| Formula | Space group | Case | Functional | Remark | Result | experiment |
|---|---|---|---|---|---|---|
| AlB4N5 | Cm | at 12 GPa | HSE06@PBE | - | calculated smallest direct gap 3.878 eV | - |
| ordered MoSe₁.₅Te₀.₅ | #156 | (0001)-plane biaxial strain: -0.75% | DFT (r2SCAN) | - | hole mass (harmonic mean over directions) 1.176 m_e | - |
| La₂MnO₆Ru | #225 | - | DFT (r2SCAN) | - | formation energy -2.59 eV per atom | - |
| Ba2SrTi3O9 | P-3m1 | -3% uniaxial strain along [11-20] | DFT (PBE) | - | mean transverse strain 0.729 % | - |
| ReRu₃ | #194 | (101̄0)-plane biaxial strain: +2.25% | DFT (LDA) | - | density of states within about 0.2 eV of the Fermi level 0.753 states/eV per atom | - |
| PbSe₂Ta | #187 | uniaxial strain ε = -3% along [112̄0] | DFT (r2SCAN) | doubtful | energy relative to the unstrained cell 7.998 meV/atom | - |
| HfO₄W | #123 | - | DFT (PBE) | - | volume 10.6 Å³ per atom | - |
| O₆Si₂Sn | #5 | +2% [001] uniaxial strain, lateral dimensions fixed | MACE-MPA-0 (machine-learned potential) | - | energy relative to the unstrained cell 1.422 meV/atom; uniaxial stress, positive in tension 1.519 GPa | - |
| CN₂NbW₂ | #6 | - | DFT (PBEsol) | - | density of states within about 0.4 eV of the Fermi level 0.376 states/eV per atom | - |
| ordered Cd₀.₅Hg₀.₅S | #156 | uniaxial strain ε = +1% along [0001] | DFT (PBEsol) | - | lowest optical phonon at the zone centre (negative if imaginary) 33.26 cm⁻¹ | - |
| Ba₂CaO₆Os | #225 | (111)-plane biaxial strain: +0.75% | DFT (PBEsol) | - | lattice constant a 8.368 Å; density 6.813 g/cm³; mean distance to the nearest neighbour 2.161 Å; strain normal to the (111) plane -0.656 % | unstrained Ba2CaO6Os (Fm-3m): a = 8.359 Å (diffraction) |
| SnSi3C2Ge2 | P3m1 | +1% biaxial strain in the (0001) plane | DFT (LDA) | - | density of states within about 0.4 eV of the Fermi level 0.123 states/eV per atom; energy relative to the unstrained cell 2.349 meV/atom; mean in-plane stress, positive in tension 2.387 GPa | - |
| Ba₆GeN₂Te | #187 | - | hybrid DFT (HSE06) | - | calculated band gap 0.64 eV | - |
| GeN₈Si₃Zn₄ | #1 | - | DFT (r2SCAN) | - | electron effective mass 0.30 electron masses | - |
| C₂Hf₃Mo₃N₄ | #164 | at 20 GPa | r²SCAN+rVV10+SOC | - | calculated band gap 0.00 eV | - |
| Ge₈SSe₅Te₂ | #6 | - | DFT (LDA) | - | calculated smallest direct gap 0.592 eV | - |
| ordered CdS₀.₈₇₅Se₀.₁₂₅ | #156 | - | PET-OMAD-S (machine-learned potential) | - | formation energy -0.62 eV per atom | - |
| SrZrSi2 | Amm2 | -0.5% biaxial strain in the (001) plane | DFT (PBE) | doubtful: it includes the strain energy of another functional's geometry | energy relative to the unstrained cell 2.040 meV/atom | - |
| HfI₂Te₂ | - | ultrathin sheet | DFT (r2SCAN) | - | formation energy -0.85 eV per atom | - |
| CsCl-type CaTl | #221 | [001]–[110] shear strain: +2.25% | DFT (PBE) | without LO-TO splitting | highest zone-center phonon 130 cm⁻¹ | - |
| CdSnTe₂ | #160 | [11̄00]–[112̄0] shear strain: +4.5% | PBE+D3(BJ) | - | mean distance to the nearest neighbour 2.837 Å; shortest distance from Sn to its first shell of neighbours 2.865 Å; longest distance from Sn to its first shell of neighbours 2.983 Å | - |
| ordered Sc₀.₆Al₀.₄N | #12 | (100)-plane biaxial strain: +3% | DFT (PBEsol) | - | electron effective mass 0.34 electron masses | - |
| wurtzite CSi | - | under biaxial strain of +1.5% in the (0001) plane, other dimensions fixed | non-SCC DFTB (tight binding) | - | energy relative to the unstrained cell 7.339 meV/atom; mean in-plane stress, positive in tension 6.919 GPa | - |
| Co₂CuO₄ | #227 | (001)-plane biaxial strain: -0.8% | DFT (PBE) | - | largest spin moment on one atom 0.268 μB; energy relative to the unstrained cell 0.677 meV/atom; mean in-plane stress, positive in tension -1.374 GPa | - |